Computed values

MACE-MPA-0 (machine-learned potential) run on Co2FeSi [Fm-3m], Ga_Fe, 1 in every 8 substituted finished: substitutional energy = -0.06 eV
DFT-r2SCAN run on Ta6Zn7 [R-3m] finished: lattice parameter a = 5.016 Å, unit-cell edge length c = 27.30 Å; vs expt.: a = 5.035, c = 27.528 Å (cell quoted from ICSD entry 652935)
DFT-r2SCAN run on MoFe3Ir12 [P4/mmm] (remark: not the ground state; doubtful: it includes the strain energy of another functional's geometry) finished: E_f = -0.14 eV per atom
DFT-r2SCAN run on Ba2SrCaP2O [Immm] finished: E_f = -1.85 eV per atom
DFT-PBEsol run on Co2AgCu [R3m], (11-20) surface, 3.9 Å film finished: electron work function = 4.40 eV
v2-sregTM run on La2CuSi2 [C2/m], Sb_Si (3-fold site), 1 in every 12 substituted finished: DOS within ~0.4 eV of E_F = 0.615 states/eV per atom
DFT-PBEsol run on Sc5InN6 [Pmmm], neutral N vacancy (site 1 of 4), 24-atom cell finished: computed gap between the highest occupied and lowest unoccupied levels = 0.000 eV
r²SCAN+SOC run on Sc2Au3In [P-3m1], Au_In^{0}, 36-atom supercell finished: DOS within ~0.4 eV of E_F = 0.480 states/eV per atom
DFT-r2SCAN run on Hf2TiSnS8 [C2/m], freestanding sheet, 1L nanosheet (remark: doubtful: it includes the strain energy of another functional's geometry) finished: E_f = -1.37 eV per atom
mBEEF run on Ge3SiC4 [Cm] finished: computed VBM–CBM gap = 0.21 eV
mBEEF run on BaSr2Pb2Nb4O15 [P3m1] (remark: doubtful: it includes the strain energy of another functional's geometry) finished: E_f = -2.83 eV per atom
HSE06+D3(BJ) run on ordered Hf0.5Ti0.5Se2 [C2/m], freestanding sheet, 1L nanosheet finished: computed direct gap E_g,dir = 0.659 eV
DFT-r2SCAN run on NbFeNi2 [I4/mmm], vanadium on the Nb site, 1 in every 9 substituted (remark: doubtful) finished: DOS within ~0.4 eV of E_F = 0.648 states/eV per atom, spin polarization near the Fermi level = -42.82 %, cell spin magnetic moment = 19.51 μB, largest on-site spin moment = 2.633 μB
DFT-PBEsol run on SrAgBiSe3(010) [P21/m], 10.4 Å slab finished: specific surface energy = 0.52 J/m²
DFT-r2SCAN run on GeTe [P4/m], Ga_Ge (5-fold site), 1 in every 16 substituted finished: lattice parameter a = 11.37 Å, unit-cell edge length c = 3.987 Å, mean dopant–neighbour distance over the 5 closest atoms = 2.822 Å, volumetric strain based on volume per atom = -1.048 %
DFT-r2SCAN run on ordered Mg2In2.5Ga0.5, (001) thin film, roughly 14 angstroms thick, using the ordered phase's crystallographic axes, outermost indium atoms replaced by lead finished: DOS within ~0.2 eV of E_F = 0.413 states/eV per atom